Calculated properties

Crystal & Space group & Method & Result & observed \\
\hline
spinel zinc gallate & - & DFT (r2SCAN) & electronic contribution to the dielectric constant 3.84; lowest Γ-point optical vibrational wavenumber 133 1/cm; maximum zone-center phonon frequency with LO-TO splitting 709 1/cm & electronic permittivity 3.78 (single crystal, infrared ellipsometry) \\
rhombohedral lanthanum titanium oxide (La4Ti3O12) & R-3 & hybrid DFT (HSE06) & electronic contribution to the dielectric constant 5.04; lowest Γ-point optical vibrational wavenumber 83 1/cm; maximum zone-center phonon frequency with LO-TO splitting 772 1/cm & - \\
HoVO4 & I41/a & DFT (r2SCAN) & electronic contribution to the dielectric constant 4.66; lowest Γ-point optical vibrational wavenumber 117 1/cm; maximum zone-center phonon frequency with LO-TO splitting 920 1/cm & - \\
Ni-diopside (CaNiSi2O6) & - & HSE06, on the structure from r2SCAN+U & electronic contribution to the dielectric constant 3.03 & - \\
triclinic zirconium tin oxide (Zr3SnO8) & P1 & DFT (r2SCAN) & electronic contribution to the dielectric constant 4.70; lowest Γ-point optical vibrational wavenumber 107 1/cm; maximum zone-center phonon frequency with LO-TO splitting 778 1/cm & - \\
cubic yttrium chromium oxide (Y2Cr2O7) & Fd-3m & HSE06, on the structure from r2SCAN+U & electronic contribution to the dielectric constant 5.92 & - \\
triclinic La2B4O9 & P-1 & hybrid DFT (HSE06) & electronic contribution to the dielectric constant 3.33; lowest Γ-point optical vibrational wavenumber 100 1/cm; maximum zone-center phonon frequency with LO-TO splitting 1427 1/cm & - \\
trigonal silver gold scandium oxide (AgAuSc2O4) & P-3m1 & DFT (r2SCAN) & electronic contribution to the dielectric constant 6.01; lowest Γ-point optical vibrational wavenumber 20 1/cm; maximum zone-center phonon frequency with LO-TO splitting 698 1/cm & - \\
tetragonal Hf2ZrGeO8 & I-42m & hybrid DFT (HSE06) & electronic contribution to the dielectric constant 4.35; lowest Γ-point optical vibrational wavenumber 84 1/cm; maximum zone-center phonon frequency with LO-TO splitting 805 1/cm & - \\
rhombohedral yttrium scandium oxide (Y3ScO6) & R-3 & DFT (r2SCAN) & electronic contribution to the dielectric constant 3.86; lowest Γ-point optical vibrational wavenumber 108 1/cm; maximum zone-center phonon frequency with LO-TO splitting 652 1/cm & - \\